Calculated properties

| formula | space group | case | method | remark | top zone-centre optical mode [cm^-1] | lab value |
|---|---|---|---|---|---|---|
| cubic TiN | Fm-3m | on the lattice of TiC | PBE | without LO-TO splitting | 441 | - |
| MgS2 | P63/mmc | - | r2SCAN | without LO-TO splitting | 520 | - |
| hexagonal Na2MgSn | P6_3/mmc | -3% biaxial strain in the (0001) plane | PBEsol | without LO-TO splitting | 240 | - |
| Al3PAsSb | P3m1 | at 8 GPa | PET-MAD-S 1.6 (machine-learned potential) | without LO-TO splitting | 466 | - |
| hexagonal diamond Sn | - | - | MACE-MPA-0 (machine-learned potential) | without LO-TO splitting | 164 | Sn (beta-Sn, body-centred tetragonal, I41/amd): highest zone-centre phonon = 125.1 cm⁻¹ (300 K, Raman scattering) |
| chalcopyrite CuGaSe2 | - | - | PBE | without LO-TO splitting | 230 | highest zone-centre phonon = 257 cm⁻¹ (polarised infrared reflectivity) |
| hexagonal ordered ZnS0.5Se0.5 | P6_3mc | - | Stillinger-Weber (force field) | without LO-TO splitting | 446 | - |
| CaF2-type NiSi2 | - | - | RPBE | without LO-TO splitting | 309 | - |
| orthorhombic MnFeCo2Ni4 | Pmm2 | - | PET-OMat-S (machine-learned potential) | without LO-TO splitting | 281 | - |
| orthorhombic ScPb2NbO6 | Amm2 | - | PBEsol | without LO-TO splitting | 733 | - |
| trigonal Fe2Co7Pd | P3m1 | - | PET-OMat-S (machine-learned potential) | without LO-TO splitting | 275 | - |
| Au2CdGeSe4 | I-42m | - | PBE | without LO-TO splitting | 230 | - |
| anatase TiO2 | - | - | PET-MAD-S 1.6 (machine-learned potential) | without LO-TO splitting | 604 | highest zone-centre phonon = 639 cm⁻¹ (anatase, powder, Raman) |
| cubic NaH | Fm-3m | - | PBE+D3(BJ) | without LO-TO splitting | 564 | highest zone-centre phonon = 500.3 cm⁻¹ (powder, zone-centre TO phonon) |
| fluorite-type Al2Cu | - | - | PBEsol | without LO-TO splitting | 287 | - |
| 4H-SiC | P63mc | - | PBE | without LO-TO splitting | 898 | SiC (3-layer polytype, F-43m): highest zone-centre phonon = 795 cm⁻¹ (Raman) |
| Mg2PBr | - | 2D form | RPBE | without LO-TO splitting | 412 | - |
| TlGaP2 | R3m | - | PBEsol | without LO-TO splitting | 344 | - |
| alpha-quartz SiO2 | P3_221 | - | LDA | without LO-TO splitting | 1144 | highest zone-centre phonon = 1157 cm⁻¹ (1.5 K, infrared reflectivity fit) |
| wurtzite InN | P6_3mc | +2.4% biaxial strain in the (0001) plane, other dimensions held | PET-OMat-S (machine-learned potential) | without LO-TO splitting | 507 | InN (F-43m): highest zone-centre phonon = 457 cm⁻¹ (film, Raman scattering) |
| tetragonal ordered W0.5Mo0.5O3 | P4mm | - | PET-MAD-S 1.6 (machine-learned potential) | without LO-TO splitting | 991 | - |
| Ge2SnZrO6 | Fm-3m | - | MACE-MPA-0 (machine-learned potential) | without LO-TO splitting | 861 | - |
| monoclinic ordered Hg0.125Cd0.875S0.75Se0.25 | Cm | - | SevenNet-l3i5+D3(BJ) (machine-learned potential) | without LO-TO splitting | 278 | - |
| cubic Li2CdGe | Fm-3m | - | PET-OMat-S (machine-learned potential) | without LO-TO splitting | 313 | - |
| Al4C2Sn | R3m | - | PET-OMat-S (machine-learned potential) | without LO-TO splitting | 809 | - |
| hexagonal diamond (C) | - | - | PBEsol | without LO-TO splitting | 1310 | C (diamond, Fd-3m): highest zone-centre phonon = 1332 cm⁻¹ (single crystal, T2g, Raman) |
| hexagonal WSeTe | P6_3mc | -2.25% biaxial strain in the (0001) plane | r²SCAN+D3(BJ)-ATM | without LO-TO splitting | 289 | - |
| B2 MgAu | Pm-3m | -3% biaxial strain in the (111) plane | PBE | without LO-TO splitting | 225 | - |
| SnSiC2 | P-4m2 | -1% biaxial strain in the (100) plane | PBEsol | without LO-TO splitting | 719 | - |
| cubic ThRu2 | Fd-3m | -1% biaxial strain in the (001) plane | PBEsol | without LO-TO splitting | 254 | - |
| orthorhombic Mn4Fe4CO | Pmmm | - | SevenNet-l3i5 (machine-learned potential) | doubtful: it relaxed to a cell whose proportions differ from the given one's by over 8%; without LO-TO splitting | 2187 | - |
| hexagonal close-packed Li | - | - | PET-OMat-S (machine-learned potential) | without LO-TO splitting | 323 | - |